DFT results

[AM05] ordered Cs0.5Na0.5MgAs (P4mm, no. 99), on the lattice of CsNaMg2P2: calculated minimum direct band gap = 0.965 eV
[vdW-DF-C09] rutile SnO2, +1.5% biaxial strain in the (100) plane: V/N = 12.7 A^3/atom [experiment: unstrained SnO2 (P42/mnm): volume 11.92 Å³/atom (diffraction)]
[r2SCAN+rVV10] Mn2Rh2BiSb (P-4m2): density of states within about 0.4 eV of the Fermi energy = 0.610 states/eV per atom, spin polarization ratio near the Fermi energy = 1.83 %, largest local spin magnetic moment μ_spin = 4.128 Bohr magnetons, mixing energy relative to MnRhSb and MnRhBi in the F-43m structure = 1.032 meV atom⁻¹
[PBE0@PBE] CaCAs2 (R-3m, no. 166): calculated band gap = 1.74 eV
[DFT-r2SCAN] SrCO3 (Ama2): V/N = 14.1 A^3/atom [experiment: SrCO3 (Pnma): volume 12.76 Å³/atom (diffraction)]
[DFT-r2SCAN] Ti6HfNb2In3 (Cmmm, no. 65), -2.4% biaxial strain in the (001) plane: longest Ti–X distance (X = first-shell neighbor) = 3.662 Å, strain perpendicular to the (001) plane = 3.208 %
[PBEsol+DMFT] TaRhAuMn (I-4m2, no. 119), on the lattice of TaRhNiMn: long-time d-shell moment in the paramagnet (maximum over sites) = 2.313 Bohr magnetons, largest equal-time local magnetic moment of any d shell = 2.813 Bohr magnetons
[DFT-PBEsol] L10 VIr (P4/mmm), +3.6% shear strain between [110] and [001]: density of states within about 0.2 eV of the Fermi energy = 1.085 states/eV per atom, Fermi velocity averaged over the Fermi surface = 4.453 10⁵ m/s, strain energy = 9.076 meV atom⁻¹, τ_shear = 5.966 GPa
[DFT (LDA)] Sr3GaO (Pm-3m, no. 221): enthalpy of formation = -1.39 eV per atom
[vdW-DF2] ordered Mg0.2Zn0.8O (I-4m2, no. 119) (remark: without LO-TO splitting): highest-frequency Γ mode without LO–TO splitting = 575 1/cm
[vdW-DF2] IrRh2 (P-3m1, no. 164): V/N = 15.5 A^3/atom
[DFT-PBEsol] V4Ni (C2/m, no. 12): density of states within about 0.2 eV of the Fermi energy = 1.105 states/eV per atom, modulus of rigidity (Hill average) = 70.11 GPa, E_Hill = 188.8 GPa, Voigt-Reuss-Hill Poisson ratio ν_VRH = 0.346, longitudinal wave velocity of the polycrystalline aggregate = 6.486 km s⁻¹, polycrystalline transverse sound velocity = 3.147 km s⁻¹
[PET-OMAD-S (machine-learned potential)] ordered In0.8Ga0.2As0.8Sb0.2 (I-4m2, no. 119), +0.75% biaxial strain in the (001) plane (remark: without LO-TO splitting): highest-frequency Γ mode without LO–TO splitting = 228 1/cm
[r2SCAN+rVV10] MgGa2SeSTe2 (P1, no. 1): hole effective mass mh* harmonically averaged over directions = 0.349 m_0
[rVV10] ordered HfS0.5Se1.5 (Pm, no. 6): V/N = 25.1 A^3/atom
[B3LYP] FrCsPb2F6 (Fm-3m, no. 225), -0.8% biaxial strain in the (111) plane: V/N = 23.7 A^3/atom
[OFR2] TaNb5N6 (R32): V/N = 10.8 A^3/atom
[HISS] CoNiCuAl2 (P3m1, no. 156), +4.5% shear strain between [0001] and [1-100]: density of states within about 0.2 eV of the Fermi energy = 0.341 states/eV per atom, strain energy = 4.080 meV atom⁻¹, τ_shear = 2.264 GPa
[DFT-r2SCAN] YPtGe3 (I4mm, no. 107): density of states within about 0.2 eV of the Fermi energy = 0.260 states/eV per atom, direction-averaged Drude plasma frequency = 4.780 eV, intraband plasma frequency ωp (E ∥ ab) = 5.464 eV, c-axis Drude plasma frequency = 2.972 eV, (ρλ)_avg over directions = 19.59 10⁻¹⁶ Ω m², ρλ figure of merit for basal-plane transport = 15.40 10⁻¹⁶ Ω m²
[rVV10] Sn5GeAs6 (Cm, no. 8): modulus of rigidity (Hill average) = 19.77 GPa, E_Hill = 49.55 GPa, highest Γ-point phonon frequency of the simulation cell = 233.8 1/cm, mixing energy relative to GeAs and SnAs in the C2/m structure = 6.955 meV atom⁻¹, Voigt-Reuss-Hill Poisson ratio ν_VRH = 0.253
[DFT-r2SCAN] Ga2NAs (P3m1, no. 156), +1% biaxial strain in the (11-20) plane: strain energy = 1.478 meV atom⁻¹, mean biaxial stress (tension positive) = 1.784 GPa
[DFT-r2SCAN] LaRh2PtB (P4/mmm, no. 123): unit-cell parameter a = 4.319 Å, lattice parameter c = 4.254 Å, mass density = 11.52 g/cm3, average nearest-neighbour interatomic distance = 2.321 Å, average distance d_avg from Pt to the 2 nearest atoms = 2.127 Å
[DFT (LDA)] Ba2AgCu (R3m, no. 160) (remark: doubtful: it includes the strain energy of another functional's geometry): enthalpy of formation = -0.08 eV per atom
[vdW-DF3-opt2] ordered In0.2Ga0.8P0.8Sb0.2 (R3m, no. 160), on the lattice of InGa4As4Sb: density of states within about 0.2 eV of the Fermi energy = 0.109 states/eV per atom